Calculated properties

trigonal ordered CdS0.5Se0.5 (#156); PET-OMat-S (machine-learned potential); average volume per atom 28 Å³/atom
wurtzite boron nitride; PBEsol; average volume per atom 6 Å³/atom; vs experimental value: BN (F-43m): volume 5.91 Å³/atom (diffraction)
In3AlN4 (R-3m); r2SCAN; average volume per atom 12 Å³/atom
tetragonal TaIrCo2 (#123); PBEsol; average volume per atom 13 Å³/atom
tetragonal TiSi2C3 (#119), (001) plane strained biaxially by +3%; PBEsol; average volume per atom 12 Å³/atom
antifluorite Rb2Se (Fm-3m), +1.5% biaxial strain in the (001) plane; LDA; average volume per atom 41 Å³/atom; vs experimental value: unstrained Rb2Se (Fm-3m): volume 42.97 Å³/atom (diffraction)
rhombohedral sodium indate (#166); PBEsol; average volume per atom 12 Å³/atom
tetragonal Ga3PBi2 (#119); PBEsol; average volume per atom 27 Å³/atom
rhombohedral InAlNSb (#160); MACE-MPA-0 (machine-learned potential); average volume per atom 22 Å³/atom
tetragonal ordered Cs0.5K0.5HF2 (#97); LDA; average volume per atom 15 Å³/atom
trigonal WMoC (#156); r2SCAN; average volume per atom 12 Å³/atom
B1 barium sulfide, (111) plane strained biaxially by -1.5%; PBEsol; average volume per atom 31 Å³/atom; vs experimental value: unstrained BaS (Fm-3m): volume 32.58 Å³/atom (diffraction)